Computed values

Ta4NbC5 (tantalum niobium carbide) (R-3m, No. 166), uniaxial [0001] strain of -2%; AM05; density of states within about 0.2 eV of the Fermi level 0.341 states/eV per atom; energy relative to the unstrained cell 6.465 meV/atom; uniaxial stress, positive in tension -9.619 GPa
TiSi3C4 (Cm); DFT-PBEsol; density of states within about 0.2 eV of the Fermi level 0.212 states/eV per atom
copper diselenide (CuSe2) (Pnnm, No. 58), under biaxial strain of +1.6% in the (001) plane; PBE+D3(BJ); density of states within about 0.2 eV of the Fermi level 0.483 states/eV per atom
VNbO4 (vanadium niobium oxide) (Cmmm, No. 65), uniaxial [010] strain of +3%; DFT-PBE; density of states within about 0.2 eV of the Fermi level 0.513 states/eV per atom; spin polarisation near the Fermi level 81.31 %; largest spin moment on one atom 1.598 μB; energy relative to the unstrained cell 8.818 meV/atom; uniaxial stress, positive in tension 8.527 GPa
HfZrPtAl intermetallic (F-43m, No. 216), fixed HfZrNiAl cell; DFT-PBEsol; density of states within about 0.2 eV of the Fermi level 1.447 states/eV per atom; mean Fermi velocity 2.555 10⁵ m/s
PtIrAl (P3m1); DFT-PBEsol; density of states within about 0.2 eV of the Fermi level 0.361 states/eV per atom; mean Fermi velocity 7.111 10⁵ m/s; Drude plasma energy (mean over directions) 6.105 eV; Drude plasma energy (in the basal plane) 7.182 eV; Drude plasma energy (along c) 2.938 eV; resistivity times mean free path, ρλ (mean over directions) 10.18 10⁻¹⁶ Ω m²
W6PtAl intermetallic (Pm-3, No. 200); LAK; density of states within about 0.2 eV of the Fermi level 0.321 states/eV per atom
CoNi3 intermetallic (I4/mmm, No. 139); DFT (LDA); density of states within about 0.2 eV of the Fermi level 1.308 states/eV per atom; mean Fermi velocity 2.506 10⁵ m/s; spin polarisation near the Fermi level -73.35 %; largest spin moment on one atom 1.621 μB [measured: CoNi3 (alloy, Fm-3m): ordered moment 1.9 μB (for Co, neutron diffuse scattering)]
W2CoB2 (tungsten cobalt boride) (Immm, No. 71), uniaxial [100] strain of +1%; DFT-PBEsol; density of states within about 0.2 eV of the Fermi level 0.480 states/eV per atom; energy relative to the unstrained cell 1.320 meV/atom; uniaxial stress, positive in tension 4.347 GPa
VMoC (vanadium molybdenum carbide) (P3m1, No. 156), under biaxial strain of -1% in the (11-20) plane; DFT-r2SCAN; density of states within about 0.2 eV of the Fermi level 0.460 states/eV per atom; mean Fermi velocity 4.915 10⁵ m/s; energy relative to the unstrained cell 4.460 meV/atom; mean in-plane stress, positive in tension -5.977 GPa
Ta3Ge4Si2 (C222, No. 21); DFT-PBEsol; density of states within about 0.2 eV of the Fermi level 0.379 states/eV per atom
TaPd5 (F-43m); DFT-PBEsol; density of states within about 0.2 eV of the Fermi level 0.481 states/eV per atom
MoTaTe4 (molybdenum tantalum telluride) (P-6m2, No. 187); DFT-r2SCAN; density of states within about 0.2 eV of the Fermi level 0.489 states/eV per atom
TaSn2Te6 (tantalum tin telluride) (P-3m1, No. 164); DFT (LDA); density of states within about 0.2 eV of the Fermi level 0.657 states/eV per atom
SnMgTe2 (R-3m), at 3 GPa; DFT (LDA) (remark: doubtful); density of states within about 0.2 eV of the Fermi level 0.081 states/eV per atom
Hf3CN (R-3, No. 148); DFT-PBE; density of states within about 0.2 eV of the Fermi level 0.649 states/eV per atom